First-principles data

[DFT (PBEsol)] As4BiGa8P2Sb (space group I-42m): calculated band gap = 0.0 eV
[DFT (r2SCAN)] Fe3PtNi12 (space group P4/mmm): speed of sound (shear waves, polycrystal) = 3.160 km/s, Debye temperature from elastic wave velocities = 470.9 K
[WC] AsGa4PSb2 (space group Amm2): enthalpy of formation = -0.2 eV per atom
[WC] In2NbO8Sb (space group P2) (remark: doubtful): harmonic average of the effective mass of holes over crystal directions = 4.088 m_0
[SCAN+rVV10] Fe5Ni3 (space group I4/mmm) (remark: doubtful: it includes the strain energy of another functional's geometry): enthalpy of formation = 0.0 eV per atom
[DFT (r2SCAN)] As2BIn2P (space group Pm): calculated band gap = 0.0 eV
[MACE-MPA-0 (machine-learned potential)] Ge2Mo3V3 (space group Pmm2) (remark: without LO-TO splitting): highest phonon wavenumber at q = 0 (without LO–TO splitting) = 254 cm-1
[DFT (r2SCAN)] bilayer nickelate La-326, under biaxial strain of +1.2% in the (001) plane: lattice parameter a = 3.979 Å, cell length c = 19.35 Å, ρ_calc = 6.830 g cm⁻³, mean NN distance = 2.178 Å, shortest La–X distance (X in the first shell) = 2.363 Å, distance from La to its farthest first-shell neighbor = 2.562 Å [measured: unstrained La3Ni2O6 (I4/mmm): a = 3.969, c = 19.315 Å (298 K, diffraction)]